SevenNet-l3i5 (machine-learned potential) predicts that SrOs2O6 (space group P-31m, No. 162) (ε_biax = +0.5% in the (0001) plane) has a volume of 14 Å³/atom.
DFT (r2SCAN) predicts that Ga5In3Sb8 (space group P3m1, No. 156) has a volume of 31 Å³/atom.
hybrid DFT (HSE06) gives In2Ga3P2As3 (space group Imm2, No. 44) (ε_biax = +1% in the (001) plane) a volume of 24 Å³/atom.
DFT (PBEsol) gives GdFe2Si2 (space group I4/mmm, No. 139) a volume of 15 Å³/atom.
TM predicts that InSiCN (space group P3m1, No. 156) has a volume of 13 Å³/atom.
vdW-DF2 gives CdTiO3 (space group Cmc21, No. 36) a volume of 13 Å³/atom. Experiment gives CdTiO3 (Pna21) a volume of 11.03 Å³/atom (diffraction).
PET-OMAD-S (machine-learned potential) gives AgZnVO4 (space group I-4, No. 82) a volume of 15 Å³/atom.
rev-vdW-DF2 predicts that InAlSe2 (space group C2/c, No. 15) has a volume of 27 Å³/atom.
r²SCAN+D3(BJ) gives Na2RaSiS4 (space group I-42m, No. 121) a volume of 25 Å³/atom.
DFT (r2SCAN) gives Pt2P3N (space group P21, No. 4) a volume of 14 Å³/atom.
hybrid DFT (HSE06) predicts that Ti2Rh (space group I4/mmm) has a volume of 15 Å³/atom.
DFT (PBEsol) predicts that TiSn5In2O2 (space group I4/mmm) has a volume of 22 Å³/atom.
DFT (PBEsol) gives W3NbSi2C6 (space group P3m1, No. 156) a volume of 12 Å³/atom.
BLYP gives BaSrAgBi (space group F-43m, No. 216) (6 GPa) a volume of 32 Å³/atom.
r²SCAN+rVV10+SOC predicts that SnPbSSe (space group Cm, No. 8) has a volume of 27 Å³/atom.
r²SCAN+SOC gives AgInTe2 (space group R3m, No. 160) a volume of 34 Å³/atom. When AgInTe2 (I-42d) is measured, the volume is 33.02 Å³/atom (diffraction).
r²SCAN+D3(BJ)-ATM predicts that Na2AlGaSe4 (space group I-42m) has a volume of 23 Å³/atom.
vdW-DF3-opt1 gives TiAuSi2 (space group P4/mmm, No. 123) a volume of 15 Å³/atom.
PET-OMAD-S (machine-learned potential) predicts that PdAuZn (space group I4mm) (+2.25% biaxial strain in the (001) plane) has a volume of 15 Å³/atom.
DFT (r2SCAN) predicts that wurtzite AlN (space group P63mc) has a volume of 10 Å³/atom. Experimentally, it has a volume of 10.43 Å³/atom (diffraction).
hybrid DFT (HSE06) gives SrN6 (space group Fddd, No. 70) a volume of 15 Å³/atom.
HSEsol gives WNb2Mo3 (space group Cmmm, No. 65) a volume of 16 Å³/atom.
DFT-LDA predicts that LaClBrI (space group R3m) has a volume of 32 Å³/atom.
DFT (PBEsol) gives Ag2MgGeSeTe3 (space group Cm) a volume of 30 Å³/atom.